Simulation summary

According to PBE, monoclinic IrPtGeSi [Pm] ((001)-plane biaxial strain: +3.6%) has a volume of 16.2 Å³/atom.
At the PET-OMat-S (machine-learned potential) level, L12 AgPt3 (ε_[001] = -3%, uniaxial) shows a volume of 15.9 Å³/atom. In experiments on unstrained AgPt3 (Pm-3m), the volume is 14.83 Å³/atom (diffraction).
At the PBE level, orthorhombic PbZrO3 [Amm2] ((001)-plane biaxial strain: +1.2%) shows a volume of 15.2 Å³/atom. Experiment gives unstrained PbZrO3 (Amm2) a volume of 14.36 Å³/atom (diffraction).
According to r2SCAN+D3(BJ), Mo2SSe3 [Pmn21] (-0.8% biaxial strain in the (001) plane) has a volume of 19.6 Å³/atom.
According to PBEsol, CdGa2O4 [I-4] has a volume of 14.3 Å³/atom.
At the PBE level, cubic Mn3CuZn4 [Im-3m] shows a volume of 13.6 Å³/atom.
At the PBEsol level, monoclinic In2Si2O7 [C2/m] (ε_[100] = +2.4%, uniaxial) shows a volume of 12.2 Å³/atom. In the lab, unstrained In2Si2O7 (C2/m) shows a volume of 11.89 Å³/atom (300 K, diffraction).
According to PBEsol, orthorhombic IrPtGe2 [Pmn21] (pressurized to 6 GPa) has a volume of 15.3 Å³/atom.
At the PBE level, tetragonal HfSe2 [I-42d] shows a volume of 35.6 Å³/atom.
At the PBEsol level, Ag2CuNi [P4/mmm] (at 16 GPa) shows a volume of 12.6 Å³/atom.
According to PBEsol, rock-salt TaC [Fm-3m] has a volume of 11.0 Å³/atom. In the lab, it shows a volume of 11.04 Å³/atom (diffraction).
According to PBEsol, monoclinic PbSe2O5 [P21/c] has a volume of 15.5 Å³/atom. In the lab, it shows a volume of 15.58 Å³/atom (295 K, diffraction).